DFT results

iron(II) fluoride (FeF2) [Pbcn, orthorhombic] by PBEsol+DMFT (remark: not the ground state) → long-time d-shell moment in the paramagnet (maximum over sites) 3.908 μ_B, maximum short-time (τ = 0) d-shell moment 3.920 μ_B
Al2Zn4Sc3 [C2/m, monoclinic], (001) slab, 21.8 Å slab by PET-OMAD-S (machine-learned potential) → surface energy σ 1.28 J m-2
SnCuHf [I4/mmm, tetragonal] by r2SCAN+rVV10 → N(E) within ~0.4 eV of EF 0.347 states/eV per atom
LaIr2B2C [I4/mmm] by r2SCAN → N(E) within ~0.2 eV of EF 0.384 states/eV per atom
Cd2MgS2Se [Imm2, orthorhombic], (100) slab, 6.2 Å slab by LDA (remark: doubtful: it includes the strain energy of another functional's geometry) → surface energy σ 0.57 J m-2
Ga6NSb2PAs2 [Pm, monoclinic] by r2SCAN → N(E) within ~0.4 eV of EF 0.114 states/eV per atom
hexagonal tungsten trioxide [P6/mmm, hexagonal] by r2SCAN → formation energy from the elements -2.27 eV/atom [lab value: WO3 (monoclinic, P21/c): formation enthalpy -842.7 kJ/mol (298 K)]
Zn4Sb3PI4 [Cm] by PBE0 → median energy of optical transitions 5.524 eV
SnY8Sb3Te4 [R-3m, rhombohedral], neutral missing Sb atom (VSb), 32-atom simulation cell, with respect to the elemental phases by r2SCAN → E_form 4.02 eV
Sr2RhZn [R3m] by r2SCAN+D3(BJ) → formation energy from the elements -0.34 eV/atom
Lu8O8H5F3 [R3m] by PBEsol → formation energy from the elements -2.86 eV/atom
Zn3Pd2Sc3 [P-62m, hexagonal], neutral Zn interstitial (Zn_i), simulation box of 24 atoms by HSE06 → N(E) within ~0.4 eV of EF 0.472 states/eV per atom
PtTi2 [I4/mmm, tetragonal] by HSE06 → N(E) within ~0.4 eV of EF 0.465 states/eV per atom
Zn4BeS5 [R3m, rhombohedral], (11-20) slab, 7.4 Å slab by HSE06 → calculated band gap 3.86 eV
RbGeF2Cl [P21/m, monoclinic], (010) slab, 12.0 Å slab by HSE06 → electron affinity χ 1.86 eV
TiS3 [Cmcm] by HSE06+D3 → calculated direct band gap 0.995 eV, directionally averaged hole effective mass (harmonic mean) 0.608 m0 [lab value: TiS3 (P21/m): band gap 1.3 eV, hole mass 0.95 m_e (along b, nano-ARPES)]